Calculated properties

1. MgZn3O4 (P3m1), -3.6% biaxial strain in the (11-20) plane: MACE-MPA-0 (machine-learned potential) strain energy Es 16.14 meV/atom, average in-plane stress (tensile positive) -5.424 GPa
2. WMoTe4, sheet: revPBE calculated smallest valence-to-conduction band gap at the same k-point 1.184 eV
3. ordered Zr0.5Ti0.5O2 (Cm), ε_biax = +2.4% in the (010) plane: rigid-ion Morse (force field) atomic volume 14 A^3/atom
4. Rb3NbSe4 (I-42m): HSE06@PBE calculated smallest valence-to-conduction band gap at the same k-point 3.145 eV
5. rock-salt PbSe, ε_biax = +2% in the (111) plane: PBE atomic volume 31 A^3/atom; vs experiment: unstrained PbSe (Fm-3m): volume = 28.71 Å³/atom (diffraction)
6. CuAlS2 (R-3m): PBEsol atomic volume 18 A^3/atom; vs experiment: CuAlS2 (I-42d): volume = 18.38 Å³/atom (diffraction)
7. WTaCuAl5 (P4/mmm): SevenNet-l3i5 (machine-learned potential) frequency of the lowest Γ-point optical mode (negative values denote imaginary frequencies) 61.73 cm^-1
8. ordered AlAs0.875Sb0.125 (Pm), ε_biax = +1% in the (001) plane: PBEsol calculated smallest valence-to-conduction band gap at the same k-point 1.161 eV
9. GeSc2Se2Te2 (I-4m2), -0.8% biaxial strain in the (001) plane: PET-OMat-S (machine-learned potential) strain energy Es 1.543 meV/atom, average in-plane stress (tensile positive) -1.168 GPa
10. ordered MoSe0.25Te1.75 (P3m1): HSE06 calculated smallest valence-to-conduction band gap at the same k-point 0.793 eV
11. Fe2Ru3Ni3 (Pmmm), uniaxial strain ∥ [010]: +1.2%: PBEsol lattice parameter along the a axis 3.539 angstrom, lattice parameter b 3.659 angstrom, c lattice constant 7.278 angstrom, theoretical density 10.41 g/cm^3, avg. NN distance rNN 2.529 angstrom, min. Ni–1NN distance 2.523 angstrom
12. Ba2ScTaO6 (P4/mmm): PBE (remark: doubtful) electron band mass 0.45 mₑ
13. HfSnO4 (P4/mmm): PBEsol formation energy -2.6 eV per atom
14. Ag8O3S (P-42m): PBEsol atomic volume 19 A^3/atom
15. InGaSb2 (P3m1), -3% uniaxial strain along [11-20], other dimensions held: PET-OMAD-S (machine-learned potential) strain energy Es 6.579 meV/atom, σ (uniaxial, tension positive) -2.297 GPa
16. RuCoSi2 (P4/mmm), ε_biax = +1.5% in the (001) plane: PBEsol N(E) within ~0.2 eV of EF 0.463 states/eV per atom, strain energy Es 7.692 meV/atom, average in-plane stress (tensile positive) 7.153 GPa
17. SrPbTi2O6 (P4/mmm), ε_biax = +2.25% in the (001) plane: PBEsol (remark: doubtful) hole effective mass mh* harmonically averaged over directions 1.715 mₑ
18. ordered Si0.5Ge0.5 (Cm), uniaxial strain ∥ [100]: -3%: PET-OMat-S (machine-learned potential) atomic volume 22 A^3/atom
19. HfZrSi2O8 (C222): r2SCAN frequency of the lowest Γ-point optical mode (negative values denote imaginary frequencies) 97.02 cm^-1
20. Cu2HgSnSe4 (I-4), +2% biaxial strain in the (001) plane, other dimensions held: PBE calculated bandgap 0.0 eV; vs experiment: unstrained Cu2HgSnSe4 (tetragonal, I-42m): band gap = 0.17 eV
21. KMnH3 (Pm-3m): PET-OMat-S (machine-learned potential) vL (polycrystal) 5.331 km/s, transverse sound velocity vt of the polycrystalline aggregate 3.452 km/s, θD from elastic constants 493.0 K
22. ZrSi (P63/mmc): vdW-DF-cx E − E(Pnma) 785.8 meV/atom
23. ordered W0.5Mo0.5S2, two-dimensional (2D) nanosheet, -2% in-plane biaxial strain: LDA strain energy Es 13.46 meV/atom, average in-plane stress (tensile positive) -4.018 N/m
24. Cu2AlGaO4 (Imm2), ε_biax = +1% in the (001) plane: r2SCAN+D4 (remark: doubtful) hole effective mass mh* harmonically averaged over directions 6.913 mₑ
25. CrGaS2I2 (Pmm2): LDA (remark: doubtful: the gap is so narrow that the bands may be inverted) electron band mass 0.56 mₑ
26. LuNbP2I2 (Pm), +3% biaxial strain in the (100) plane: MACE-MPA-0+D3(BJ) (machine-learned potential) strain energy Es 12.76 meV/atom, average in-plane stress (tensile positive) 2.405 GPa
27. LaYAl2O6 (P4/mmm), at a pressure of 5 GPa: PBE lattice parameter along the a axis 3.740 angstrom, c lattice constant 7.476 angstrom, theoretical density 5.999 g/cm^3, avg. NN distance rNN 2.013 angstrom, min. La–1NN distance 2.645 angstrom, maximum distance from La to its first-shell neighbors 2.683 angstrom
28. pyrite-type SnO2 (Pa-3): PBE+D2 (remark: doubtful: it includes the strain energy of another functional's geometry) formation energy -1.7 eV per atom; vs experiment: SnO2 (cassiterite, P42/mnm): formation enthalpy = -580.8 kJ/mol (298 K)
29. CuAlTi2O6 (R3): PBEsol (remark: doubtful) static k value 28
30. ZnO (P42/mnm), +3% biaxial strain in the (001) plane, other dimensions held: r2SCAN (remark: without LO-TO splitting) top zone-centre optical mode 556 cm^-1; vs experiment: unstrained ZnO (P63mc): highest zone-centre phonon = 551.7 cm⁻¹ (single crystal, 10 K, inelastic neutron scattering)
31. SnSiO4 (Cmmm), +3.6% shear strain between [100] and [001]: r2SCAN+D3(BJ) (remark: doubtful: it includes the strain energy of another functional's geometry) strain energy Es 8.152 meV/atom
32. ordered Zr0.5Ti0.5Si (P21/m), ε_biax = +2% in the (100) plane: PBE N(E) within ~0.2 eV of EF 0.306 states/eV per atom, strain energy Es 11.79 meV/atom, average in-plane stress (tensile positive) 5.475 GPa